With r²SCAN, we obtain for RuPt in R-3m, No. 166 ((0001)-plane biaxial strain: -0.5%) a calculated band gap Eg of 0.00 eV.
Calculations on BiBr3 in C2/m, No. 12 with r²SCAN yield a calculated band gap Eg of 3.04 eV.
Calculations on Sn3Ge5 in P3m1, No. 156 (uniaxial [11-20] strain of +2.25%, laterally clamped) with r²SCAN yield a calculated band gap Eg of 0.00 eV.
In the lab, LaAlO3 (perovskite, R-3c) at ambient pressure shows a band gap of 5.6 eV. Calculations on rhombohedral perovskite LaAlO3 (under 2 GPa pressure) with r²SCAN yield a calculated band gap Eg of 4.56 eV.
Calculations on InBPAs in R3m, No. 160 with mBJ yield a calculated band gap Eg of 0.00 eV.
When unstrained BaTiO3 (P4mm) is measured, the band gap is 3.2 eV. With GW (G₀W₀@PBE), we obtain for BaTiO3 in Amm2, No. 38 ((010)-plane biaxial strain: -1.5%) a calculated band gap Eg of 3.96 eV.
Calculations on CdZn2In2O6 in R3m with HSE06 yield a calculated band gap Eg of 1.89 eV.
Calculations on Al2Ga2SbAs3 in Pm, No. 6 with HSE06@PBE yield a calculated band gap Eg of 1.23 eV.
With GLLB-SC, we obtain for Pb2HfTiO6 in R3m, No. 160 ((11-20)-plane biaxial strain: +1%) a calculated band gap Eg of 4.25 eV.
Experimentally, unstrained OsSb2 (Pnnm) has a band gap of 0.2 eV. Calculations on OsSb2 in Pnnm, No. 58 (+2% uniaxial strain parallel to [100]) with GW (G₀W₀@PBE) yield a calculated band gap Eg of 0.70 eV.
With LDA (VWN), we obtain for β-MoSi2 in P6_422, No. 181 (remark: doubtful: the gap is so narrow that the bands may be crossed or inverted) a calculated band gap Eg of 0.03 eV.
Calculations on cubic double perovskite MgSr2TeO6 in Fm-3m, No. 225 with LDA yield a calculated band gap Eg of 2.50 eV.
Calculations on CoNi3Si4 in R3, No. 146 (+2% uniaxial strain parallel to [0001]) with r²SCAN yield a calculated band gap Eg of 0.00 eV.
With PW91, we obtain for Pt3Cu in Pmmm, No. 47 a calculated band gap Eg of 0.00 eV.
With HSE06@PBE, we obtain for KAlMo2O8 in P-3m1, No. 164 (under 1.5 GPa pressure) a calculated band gap Eg of 5.75 eV.
Calculations on AlB5N6 in P-62m with GFN1-xTB (tight binding) yield a calculated band gap Eg of 2.21 eV.